| formula | space group | system | theory | remark | result | experimental value |
|---|---|---|---|---|---|---|
| Y2ZnAl | Amm2 | - | PET-MAD-S 1.6 (machine-learned potential) | - | atomic volume 24.3 Å3/atom | - |
| Ca3Al4Sn2 | P-62m | - | r²SCAN | - | ΔHf -0.45 eV per atom | - |
| MgZn2Sn2Se5 | R3m | - | HSE | - | calculated bandgap 0.00 eV | - |
| Cd5S2Se2Te | R3m | - | PET-MAD-S 1.6 (machine-learned potential) | - | G_Hill 28.38 GPa; E_Hill 74.56 GPa; elastic stiffness constant C11 101.2 GPa; elastic stiffness constant C12 48.56 GPa; elastic stiffness constant C13 48.65 GPa; elastic stiffness constant C33 106.1 GPa | - |
| Ga3AlAs2Sb2 | R3m | -2% uniaxial deformation along [1-100] | GGA-PBEsol | - | lowest optical-branch frequency at the BZ center (negative for an imaginary mode) 37.45 1/cm | - |
| Nb2Pd | Fmmm | -1% biaxial strain in the (100) plane | HSE12s | - | lowest optical-branch frequency at the BZ center (negative for an imaginary mode) 91.22 1/cm | - |
| YHfB4 | Immm | - | SevenNet-0 (machine-learned potential) | - | lowest optical-branch frequency at the BZ center (negative for an imaginary mode) 149.6 1/cm | - |
| Ca3As2P | P-62m | -1.5% uniaxial deformation along [0001] | SevenNet-0 (machine-learned potential) | - | strain energy 1.028 meV per atom; stress along the uniaxial loading direction (positive for tension) -0.844 GPa | - |
| Ga3AlPBiAs2 | Pm | - | GGA-PBEsol | - | density of electronic states g(E) within roughly 0.4 eV on either side of the Fermi level 0.038 states/eV per atom; G_Hill 36.33 GPa; E_Hill 91.59 GPa; ω_max(Γ) of the simulation cell 395.1 1/cm; ΔE_mix vs. Pmm2 Ga3AlPAs3 and Pmm2 Ga3AlPBi3 33.41 meV per atom; isotropic Poisson ratio (VRH) 0.260 | - |
| CsLiSnBr4Cl2 | C2 | -3% biaxial strain in the (001) plane | GGA-PBEsol | - | atomic volume 33.7 Å3/atom | - |
| Y2BiSbSe6 | Pm | on the lattice of Y2BiSbS6 | GGA-PBEsol | - | lowest optical-branch frequency at the BZ center (negative for an imaginary mode) 47.71 1/cm | - |
| Sc3Ir3Rh3AlGa2 | Imm2 | - | GGA-PBEsol | - | bulk modulus B 198 GPa | - |
| TiSiO4 | C222_1 | - | LAK | - | ΔHf -3.14 eV per atom | - |
| NbCrCo | Imma | at 3 GPa | r2SCAN+rVV10 | - | atomic volume 12.8 Å3/atom | - |
| Ca2Ni | I4/mcm | keeping the Ca2Rh lattice | HSE | - | density of electronic states g(E) within roughly 0.2 eV on either side of the Fermi level 0.466 states/eV per atom | - |
| MgCu2In2S5 | Cm | (010) biaxial strain, ε = +3% | HSE | - | calculated Eg (direct) 1.107 eV; strain energy 13.72 meV per atom; mean in-plane stress (negative in compression) 3.282 GPa | - |
| pseudobrookite-type MgTi2O5 | - | - | GGA-PBEsol | without LO-TO splitting | top zone-centre optical mode 776 1/cm | highest zone-centre phonon 784 cm⁻¹ (at room temperature, by Raman spectroscopy, on a powder) |
| Nb4AuGaC2 | P-6m2 | - | r²SCAN | - | ΔHf -0.58 eV per atom | - |
| Ga4NP2Sb | P3m1 | +1% uniaxial deformation along [1-100] | AM05 | - | density of electronic states g(E) within roughly 0.2 eV on either side of the Fermi level 0.114 states/eV per atom | - |
| NiPdAg2O4 | P2/m | - | PET-OMAD-S (machine-learned potential) | - | G_Hill 36.43 GPa; E_Hill 99.96 GPa; ω_max(Γ) of the simulation cell 623.0 1/cm; isotropic Poisson ratio (VRH) 0.372; polycrystalline longitudinal elastic wave velocity vl 4.887 km s⁻¹; transverse wave speed cT in a polycrystalline solid 2.208 km s⁻¹ | - |
| Li2AuAs | P6_3/mmc | - | LDA | - | density of electronic states g(E) within roughly 0.2 eV on either side of the Fermi level 0.070 states/eV per atom | - |
| Ga4P3Sb | I-42m | - | M06-SX | - | calculated bandgap 1.64 eV | - |
| MgZr4Ag | P4/mmm | keeping the MgZr4Cu lattice | GGA-PBEsol | - | density of electronic states g(E) within roughly 0.2 eV on either side of the Fermi level 0.953 states/eV per atom; ħω_p (directional average) 3.658 eV; intraband plasma frequency ωp (E ∥ ab) 3.762 eV; Drude plasma energy ħω_p along the c axis 3.441 eV; orientation-averaged ρλ product 13.98 10⁻¹⁶ Ω m²; ρ0λ within the basal plane 12.16 10⁻¹⁶ Ω m² | - |
| Ba2AgAuO4 | C2/m | strained +2.25% in shear between [100] and [001] | r²SCAN | without LO-TO splitting | top zone-centre optical mode 550 1/cm | - |
| YNiHgGe2 | I-4m2 | +0.75% biaxial strain in the (001) plane | LDA | - | calculated bandgap 0.00 eV | - |
| beta-SrCN2 | - | at p = 6 GPa | LDA | - | direction-averaged hole mass mh (harmonic mean) 0.795 mₑ | - |
| Zr2CN | Pmma | - | GGA-PBEsol | - | ρ(300 K) 31.3 micro-ohm cm | - |
| Ce2N2Se | P-3m1 | -2% biaxial strain in the (0001) plane | r²SCAN | without LO-TO splitting | top zone-centre optical mode 450 1/cm | - |
| Mg3STe2 | P-3m1 | +1% biaxial strain in the (10-10) plane | LDA+SOC | - | atomic volume 22.6 Å3/atom | - |
| Pt2Mo-type VNi2 | Immm | +1% uniaxial deformation along [001] | MEAM (force field) | doubtful: it relaxed to a cell whose proportions differ from the given one's by over 8% | atomic volume 12.2 Å3/atom | unstrained VNi2 (Immm): volume 11.57 Å³/atom (diffraction) |
| MgHfN2 | R-3m | - | MS1 | - | atomic volume 11.1 Å3/atom | - |
| TaPt2Ni | I-4m2 | - | r2SCAN+SOC | - | atomic volume 14.5 Å3/atom | - |